ordered In0.75Ga0.25Se0.75Te0.25 [#156] / PBE+D3(BJ) (remark: doubtful: the gap is so narrow that the bands may be crossed or inverted) / calculated band gap 0.11 eV
zircon-type ZrSiO4 / DFT-LDA / volume 10.7 Å³ per atom; vs measured: volume = 10.94 Å³/atom (diffraction)
Cd6S3Se2Te [#8], neutral S on the Se site (site 2 of 2), cell size N_atoms = 36 / HSE06@PBE / calculated widest gap near the Fermi level 1.342 eV / calculated gap between filled and empty levels 1.342 eV
Sb2SeTe2, neutral Te-on-Se antisite in a sheet, 35-atom cell / DFT-LDA (remark: doubtful) / electron affinity 4.65 eV
SrAg4AsSb [#160] / GGA-PBEsol / lattice constant a 4.599 Å / lattice constant c 24.47 Å
B2 ScAg [#221], (110) surface, slab thickness = 4.9 Å / GGA-PBE / mean distance to the nearest neighbour 2.813 Å / distance between the film's outermost nuclei 2.316 Å / shortest distance between two atoms 2.813 Å
rhombohedral Ni3S2, (0001) surface, slab thickness = 11.7 Å / r2SCAN+rVV10 (remark: doubtful: it includes the strain energy of another functional's geometry) / surface energy 1.69 J/m²
TaWC [#156], (11-20) surface, slab thickness = 7.7 Å / GGA-PBE (remark: doubtful: it includes the strain energy of another functional's geometry) / surface energy 3.59 J/m²
ordered InSe0.5S0.5 [#31], (100) surface, slab thickness = 4.1 Å / HSE06@PBE / electron affinity 4.33 eV
α-cristobalite SiO2 [P41212], (001) surface, 8.6 Å film / HSE / electron affinity 3.71 eV; vs measured: SiO2 (amorphous): electron affinity = 0.9 eV (300 K, approximate)
L10 NiFe, (110) surface, slab thickness = 10.7 Å / GGA-PBEsol (remark: doubtful) / spin polarisation near the Fermi level -73.83 %
IrO2 [Pa-3], (110) surface, 6.9 Å film / r²SCAN (remark: doubtful: it includes the strain energy of another functional's geometry) / surface energy 2.25 J/m²
Au5Sn [R32], Cu substituting for Au (next to 9 Au and 3 Sn), 5% Cu / r²SCAN (remark: doubtful) / density of states within about 0.4 eV of the Fermi level 0.245 states/eV per atom
TaMoC2 [#187], (11-20) surface, slab thickness = 8.8 Å / DFT-LDA / surface energy 3.48 J/m²
Mg2CdO3 [#164], N-on-O substitution (next to 3 Cd and 3 Mg), sublattice concentration 1/12 / DFT-LDA (remark: doubtful) / net spin moment of the cell 1 μB / largest spin moment on one atom 0.551 μB
ordered Zr0.5Ti0.5Ge0.5Si1.5 [#5], (100) surface, slab thickness = 8.7 Å / GGA-PBE / work function 3.75 eV
Zr2CN [#123], (110) surface, slab thickness = 11.5 Å / GGA-PBE (remark: doubtful: it includes the strain energy of another functional's geometry) / surface energy 1.43 J/m²
WNi4 [#87], (110) surface, slab thickness = 4.0 Å / GGA-PBEsol / work function 4.69 eV
MoPI [P63mc] / LDA (VWN) / density of states within about 0.2 eV of the Fermi level 0.296 states/eV per atom
Ga4Al2P5N [#5] / r²SCAN / static dielectric constant 11.6
ordered In0.4Al0.6As [#5], neutral As vacancy (site 3 of 3), cell size N_atoms = 40 / GGA-PBE / mean outward shift of the defect site's first shell of neighbours -0.178 Å / largest shift of a host atom 1.012 Å
MgSnO3, film with its surfaces parallel to the (0001) planes, around 10 Å in thickness / revPBE+D3 / ionization energy 5.93 eV
FePtNi2 [Pmmm] / PET-OMat-S (machine-learned potential) / shear modulus (Hill average) 80.00 GPa / Young's modulus (Hill average) 210.1 GPa / Poisson's ratio (Hill average) 0.313 / longitudinal speed of sound in a polycrystal 4.885 km/s / transverse speed of sound in a polycrystal 2.547 km/s / elastic Debye temperature 366.6 K
CrPSe4 [#12], two-dimensional crystal, 1 monolayer / rev-vdW-DF2 / ionization energy 5.38 eV